Calculated properties

Crystal & Symmetry & System & Functional & Remark & Result & measured \\
\hline
CuCsF$_{3}$ & P4/mbm, No. 127 & - & DFT-PBEsol & - & electronic DOS in a window of about ±0.2 eV centered on the Fermi energy 0.209 states/eV per atom; spin polarisation near the Fermi level 3.74 %; highest spin moment of any atom 0.143 Bohr magnetons & - \\
Na$_{2}$KP(100) surface & Pmmn, No. 59 & 19.6 Å thin film & HSE12 & - & electron affinity (EA) 2.7 eV & - \\
ZnLi$_{2}$SiSeSTe$_{2}$ & P1, No. 1 & - & DFT-HSE06 & - & energy relative to the composition-weighted average of Li$_{2}$ZnSiSe$_{2}$Te$_{2}$ and Li$_{2}$ZnSiS$_{2}$Te$_{2}$ in their C2 forms 1.298 meV per atom & - \\
CsH$_{5}$P$_{2}$O$_{8}$ & P$\bar{1}$, No. 2 & - & DFT-HSE06 & doubtful: two programs disagree under PBEsol & c lattice constant 8.395 angstrom & - \\
Y2Co17 & R-3m & - & DFT-r2SCAN & - & electronic DOS in a window of about ±0.4 eV centered on the Fermi energy 0.935 states/eV per atom; spin polarisation near the Fermi level -68.45 %; highest spin moment of any atom 1.954 Bohr magnetons & - \\
GaZn$_{2}$Au$_{2}$Sc(10$\bar{1}$0) surface & P$\bar{3}$m1, No. 164 & 11.6 Å thin film & HISS & - & electronic DOS in a window of about ±0.2 eV centered on the Fermi energy 0.279 states/eV per atom & - \\
Pd$_{2}$CaPAs(100) surface & I4mm, No. 107 & 8.4 Å thin film & DFT-r2SCAN & - & WF 4.1 eV & - \\
In11SnSe12 & Cm & - & r²SCAN+SOC & - & electronic DOS in a window of about ±0.4 eV centered on the Fermi energy 0.158 states/eV per atom & - \\
FeSi-type GaPd & - & Sn substitutional on Ga ($\mathrm{Sn_{Ga}}$), substitution level 1/16 & SevenNet-0 (machine-learned potential) & - & substitutional energy 0.5 eV & - \\
Ni$_{2}$PtCo$_{3}$(11$\bar{2}$0) surface & P3m1, No. 156 & 6.4 Å thin film & HSEsol & doubtful: the run may have ended in a false, metastable or unconverged electronic or spin state & WF 4.5 eV & - \\
iron diindium tetrasulfide (FeIn$_{2}$S$_{4}$) & I$\bar{4}$2m, No. 121 & (101) facet, 4.9 Å thin film & DFT-r2SCAN & - & theoretical band gap 0.6 eV & bulk FeIn2S4 (alloy, Fd-3m): band gap = 1.45 eV (80 K, optical transmission) \\
SnPb$_{3}$S$_{3}$Se & R3m, No. 160 & - & DFT-HSE06 & - & unit-cell parameter a 4.228 angstrom; c lattice constant 41.46 angstrom; mass per unit volume 7.104 g/cm³; avg. NN distance r$_{NN}$ 2.965 angstrom; separation of the closest pair of atoms 2.912 angstrom & - \\
NaKCsP(10$\bar{1}$0) surface & P$\bar{3}$m1, No. 164 & 4.5 Å thin film & HSE12s & - & electron affinity (EA) 1.5 eV & - \\
Mo$_{2}$WS$_{3}$Te$_{3}$ & Cm, No. 8 & nanosheet, number of layers: 1 & r²SCAN+rVV10 & - & conduction-band effective mass 0.59 mₑ & - \\
HgMgS$_{2}$(100) surface & Pna2$_{1}$, No. 33 & 3.5 Å thin film & DFT-HSE06 & - & valence band maximum below the vacuum level 6.4 eV & - \\
NiBa$_{4}$ & Fdd2, No. 43 & neutral interstitial O ($\mathrm{O_{i}}$), 30-site supercell & DFT-HSE06 & - & electronic DOS in a window of about ±0.4 eV centered on the Fermi energy 0.759 states/eV per atom & - \\
2H delafossite silver aluminium oxide & - & Nb substitutional on Al ($\mathrm{Nb_{Al}}$), substitution level 1/8 & optPBE-vdW & - & substitutional energy 3.1 eV & - \\
KMnCl3 & P-1 & neutral Cl vacancy (site 3 of 3), 30-atom cell, from the pure elements & r²SCAN+rVV10 & doubtful: it includes the strain energy of another functional's geometry & formation enthalpy 4.4 eV & - \\
WTe2 & P-6m2 & sheet, 3 layers & vdW-DF-cx & - & theoretical band gap 1.0 eV & WTe2 (1T' monolayer, Pmn21): band gap = 0.06 eV (monolayer, film, doped, ARPES) \\
Pd$_{9}$WMg$_{2}$ & P4/mmm, No. 123 & Zn substitutional on Mg ($\mathrm{Zn_{Mg}}$), substitution level 1/8 & HISS & - & electronic DOS in a window of about ±0.4 eV centered on the Fermi energy 0.334 states/eV per atom & - \\
Zn$_{3}$Cd$_{3}$SSe$_{5}$ & P3m1, No. 156 & - & TM & - & theoretical widest band gap in the vicinity of the Fermi level 0.856 eV; theoretical HOMO-LUMO gap 0.856 eV & - \\
Al$_{2}$PtSr(11$\bar{2}$0) surface & R$\bar{3}$m, No. 166 & 6.5 Å thin film & DFT-PBEsol & - & avg. NN distance r$_{NN}$ 2.671 angstrom; separation of the film's two opposite outermost atomic planes 4.653 angstrom; separation of the closest pair of atoms 2.426 angstrom & - \\
AlRhRuNb & P4mm, No. 99 & - & r²SCAN+SOC & - & electronic DOS in a window of about ±0.2 eV centered on the Fermi energy 0.597 states/eV per atom; mean Fermi velocity ⟨v$_{F}$⟩ 4.275 10⁵ m/s & - \\
Cu$_{5}$Rh(100) surface & Cmmm, No. 65 & 3.7 Å thin film & HISS & - & WF 4.6 eV & - \\